hexagonal Sc6CoTe2 [#189], (10-10) surface by r2SCAN meta-GGA => r2SCAN energy change on adsorption of CH4 without dissociation -0.13 eV
Hf2GeAs3 [P-4m2], (001) surface by the study of adsorption in HSE06 (starting from r2SCAN's structures) => DFT-HSE06 adsorption energy of atomic hydrogen -0.48 eV, DFT-HSE06 adsorption energy of atomic nitrogen 0.63 eV
ZnGaGeAs3 [Cm] by r2SCAN+rVV10 => volume per atom 22 Å^3/atom
AgMg2InTe4 [I-42m], Mn on In's site by the study of a defect (r2SCAN+rVV10, against HSE06's band edges) => ΔH_f of the defect at E_F = E_VBM + E_g/2 in its most favorable growth limit 0.21 eV
MnF3 [C2/c] by r2SCAN+rVV10 => volume per atom 12 Å^3/atom [experimental value: volume 12.55 Å³/atom (diffraction)]
α-AgSO4 [C2/c] by r2SCAN+rVV10 => bulk modulus 45 GPa
rhombohedral antimony [#166], (0001) surface by r2SCAN meta-GGA (remark: on (0001)) => r2SCAN H2O* dissociation barrier 1.76 eV, activation barrier E_a for dissociative adsorption of H2O(g) calculated with the r2SCAN functional 1.64 eV, adsorption energy ΔE_ads of H2O dissociated into neighboring fragments, calculated with r2SCAN 1.31 eV, r2SCAN transition-state energy for H2O dissociation 1.639 eV
PdZn4 [I4/m] by r2SCAN meta-GGA => shear modulus 43 GPa, Young's modulus 115 GPa
Sc6AsS3 [P21/m] by r2SCAN meta-GGA => mass density 3.72 g/cc, energy above the convex hull of competing phases 35 meV per atom, cohesive energy (E_coh) 5.16 eV/atom, density of states at the Fermi level 0.57 per eV per atom
rhombohedral Rb2Ca(SeO3)2 [#166] by HSE06 hybrid DFT => heat of formation -1.7 eV/atom
orthorhombic SrCa(CO3)2 [#26] by HSE06 hybrid DFT => computed E_g 6.3 eV
monoclinic Gd2HfN3 [#12] by r2SCAN meta-GGA => mass density 10.70 g/cc, energy above the convex hull of competing phases 6 meV per atom, cohesive energy (E_coh) 6.66 eV/atom, density of states at the Fermi level 0.19 per eV per atom
rock-salt RbI [Fm-3m] by HSE06 hybrid DFT => computed smallest valence-to-conduction band separation at the same k-point 4.84 eV, bandgap calculated with spin–orbit coupling (SOC) 4.50 eV [experimental value: band gap 6.1 eV (rocksalt)]
tetragonal lead tellurite by r2SCAN+rVV10 => mass density 7.63 g/cc, energy above the convex hull of competing phases -13 meV per atom, cohesive energy (E_coh) 4.10 eV/atom [experimental value: PbTeO3 (tetragonal): density 7.59 g/cm³ (calculated from X-ray cell)]
Gd7Sc8RuO16 [Pm] by r2SCAN meta-GGA => mass density 5.43 g/cc, energy above the convex hull of competing phases 362 meV per atom, cohesive energy (E_coh) 6.36 eV/atom, density of states at the Fermi level 0.09 per eV per atom
Ta3NbCo2 [Fmm2] by r2SCAN meta-GGA => shear modulus 78 GPa, Young's modulus 210 GPa
cubic Ca6HfO8 [#225], start: r²SCAN by GW (G0W0@r2SCAN) => computed E_g 7.0 eV
hexagonal GdRhTe [#186] by r2SCAN meta-GGA (remark: the magnetic order is undecided) => maximum local magnetic moment 7.04 μ_B, magnetization 1.22 T, magnitude of the spin polarization at the Fermi level 72 %, lowest energy among non-FM spin configurations, referenced to FM 3 meV per magnetic atom
orthorhombic Sc3Co [#63], nonmagnetic calculation by r2SCAN meta-GGA => volume per atom 20 Å^3/atom
NbPdSi [Pnma] by DFT-LDA => bulk modulus 226 GPa
tetragonal LaPd4Sb2 [#136] by r2SCAN meta-GGA => computed E_g 0.0 eV
trigonal SrMg7Zn4O12 [#156], (11-20) surface by r2SCAN meta-GGA => E_surf 1.7 J/m2
ZrSb [P213], (100) surface by RPA, on RPBE's structures => adsorption energy of CO in the random phase approximation -1.04 eV
orthorhombic AgGaTeSe [#24] by an optimally tuned hybrid (PBE-based, with a spin-orbit correction) => min. direct gap minus E_g (optimally tuned hybrid DFT) 0.00 eV
Ba3CoO5 [I4/mcm] by r2SCAN meta-GGA => maximum local magnetic moment 2.91 μ_B, magnetization 0.00 T, lowest energy among non-FM spin configurations, referenced to FM -2 meV per magnetic atom
monoclinic Ca2MgCu2 [#15], (221) surface by r2SCAN meta-GGA => work function φ 3.2 eV
monoclinic HZO [#14], (010) surface by r2SCAN+rVV10 => E_surf 1.6 J/m2
tetragonal LiMgZr [#129] by r2SCAN meta-GGA => net magnetization 0.0 μB per atom
Nd5GaBi3 [P63/mcm], (21-30) surface by r2SCAN+rVV10 => E_surf 1.0 J/m2
trigonal Al42C18N18S [#157], nonmagnetic calculation by r2SCAN meta-GGA => mass density 3.07 g/cc, cohesive energy (E_coh) 5.44 eV/atom, density of states at the Fermi level 0.133 per eV per atom
Hf5Ge3 [P63/mcm], (10-12) surface by r2SCAN meta-GGA => E_surf 1.9 J/m2
La4Ir2I3 [P-3m1] by r2SCAN+rVV10 => computed E_g 0.0 eV